DFT results

Crystal, Symmetry, Case, Theory, Remark, Result, measured
PtRh3Al, Imm2, -, vdW-DF-cx, -, density of electronic states g(E) within roughly 0.2 eV on either side of the Fermi level 0.971 states/eV per atom, -
SiH3Cl, Cmc21, -, HSE06+D3, -, ρ 1.305 g cm⁻³; mean nearest-neighbour (NN) spacing 1.594 Å; a 7.151 Å; lattice parameter b 5.620 Å; c lattice constant 8.431 Å; average Si-site bond length (3 nearest neighbors) 1.474 Å, -
Sn6S5, C2/m, "ε_[001] = +0.8%, uniaxial", r²SCAN, -, a 7.031 Å; lattice parameter b 12.82 Å; c lattice constant 6.639 Å; ρ 5.237 g cm⁻³; mean nearest-neighbour (NN) spacing 2.666 Å; distance from sulfur to the closest atom in its first coordination shell 2.638 Å, -
montroydite (HgO), Pnma, -1.6% biaxial strain in the (010) plane, PET-OMat-S+D3(BJ) (machine-learned potential), -, V/N 17 Å³/atom, unstrained HgO (Pnma): volume = 16.07 Å³/atom (diffraction)
Co3Pd4Ni, Pmm2, +0.5% uniaxial strain along [010], EAM (force field), -, strain energy 0.183 meV/atom; uniaxial stress (tension positive) 0.892 GPa, -
C4H16B5NO11, P1, +1.5% biaxial strain in the (001) plane, HSE12, -, average electron effective mass 0.73 m0, -
CrB-type YSi, -, -, GGA-PBEsol, -, incompressibility 96 GPa, -
TiMoNi2Al4, Pmm2, -, GGA-PBEsol, without LO-TO splitting, top zone-centre optical mode 392 cm-1, -
ordered Si0.5Sn0.5, Fm-3m, -, GFN1-xTB (tight binding), -, V/N 20 Å³/atom, -
K3Ag2AuAs2, P2/c, -, PET-OMat-S (machine-learned potential), -, V/N 29 Å³/atom, -
NbTe2, P63/mmc, -1% (0001) biaxial strain, r2SCAN+D3(BJ), -, calculated band gap E_g 0.0 eV, "unstrained NbTe2 (C2/m): band gap = 0 eV (a metal, no gap)"
C2H6Mg, P21/c, -, HSE06+D3, -, V/N 8 Å³/atom, -
Sc4PbTe3, Pm-3m, -, r²SCAN, -, E_form -1.1 eV/atom, -
Cu2HgGeSeS2Te, Cm, on the lattice of Cu2HgSiSeS2Te, HISS+SOC, -, calculated band gap E_g 1.1 eV, -
NaBa2O6Br, Fm-3m, -, GGA-PBEsol, -, V/N 14 Å³/atom, -
WFe4, I4/m, -, r²SCAN, doubtful, E_form 0.6 eV/atom, -
Hf6MoSi, Pm-3, -, GGA-PBEsol, without LO-TO splitting, top zone-centre optical mode 210 cm-1, -
FeCo2NiPd, P-1, "P-1 chemical order, 60% hetero-pairs", GGA-PBEsol, -, density of electronic states g(E) within roughly 0.4 eV on either side of the Fermi level 1.059 states/eV per atom; spin polarization near E_F -57.22 %; maximum atom-resolved spin moment 2.652 Bohr magnetons; total energy with respect to the P-1 configuration with 80% unlike-atom pairs 10.18 meV/atom, -
Ba2LaAu, Pmmn, -, SG4, -, density of electronic states g(E) within roughly 0.2 eV on either side of the Fermi level 1.473 states/eV per atom, -
Nb3Co4Ge4, Immm, on the lattice of Hf3Co4Ge4, GGA-PBEsol, -, density of electronic states g(E) within roughly 0.4 eV on either side of the Fermi level 0.759 states/eV per atom; arithmetic mean of the Voigt and Reuss shear moduli 81.11 GPa; VRH Young's modulus 209.4 GPa; Hill-averaged Poisson ratio 0.291; longitudinal sound speed in the polycrystalline material 5.685 km s⁻¹; polycrystalline transverse sound velocity 3.088 km s⁻¹, -
AgAuNiSn, P3m1, -, r²SCAN, -, a 3.173 Å; c lattice constant 8.089 Å; ρ 11.36 g cm⁻³; mean nearest-neighbour (NN) spacing 2.640 Å; distance from tin to the closest atom in its first coordination shell 2.519 Å; longest Sn–neighbour distance in the first coordination sphere 2.519 Å, -
GaAl7P2As6, Pm, -, HSE, -, ρ 3.597 g cm⁻³; mean nearest-neighbour (NN) spacing 2.417 Å; a 6.887 Å; lattice parameter b 3.976 Å; c lattice constant 13.19 Å; conventional-cell β 100.0 deg, -
CrGaB2O6, R-3, spins parallel, GGA-PBEsol, -, a 4.582 Å; c lattice constant 14.17 Å; ρ 4.628 g cm⁻³; mean nearest-neighbour (NN) spacing 1.504 Å, -
Hf2ReS3Se3, Cm, -, r2SCAN+D3(BJ), -, density of electronic states g(E) within roughly 0.2 eV on either side of the Fermi level 0.169 states/eV per atom, -
Ni3GeSi2, Pmm2, "+4.5% shear, axes [001] and [100]", LDA, -, density of electronic states g(E) within roughly 0.4 eV on either side of the Fermi level 0.303 states/eV per atom; strain energy 8.310 meV/atom; shearing stress (τ) 5.077 GPa, -
4Hc-TaSe2, -, +0.5% (0001) biaxial strain, HSE06+D3(BJ), -, calculated band gap E_g 0.0 eV, "unstrained TaSe2 (phase not stated): band gap = 0 eV (a metal, no gap)"
Ir3Ag4Cu, P2/m, -, r²SCAN, -, average Ir-site bond length (12 nearest neighbors) 2.815 Å, -
CdZn2S3, P3m1, -, GGA-PBEsol, -, calculated E_g^dir 1.281 eV, -
BeMgGe2P4, I-4, using the BeCdGe2P4 cell parameters, GGA-PBEsol, -, calculated band gap E_g 1.1 eV, -
Co3AgCu3, Imm2, -, LDA, doubtful: it includes the strain energy of another functional's geometry, E_form 0.2 eV/atom, -
Hf3VO8, R-3m, -, PET-OMat-S (machine-learned potential), -, V/N 11 Å³/atom, -
MgAs4O8, P-1, -, HSE, doubtful: a label or description may not fit the structure that was computed, V/N 15 Å³/atom, -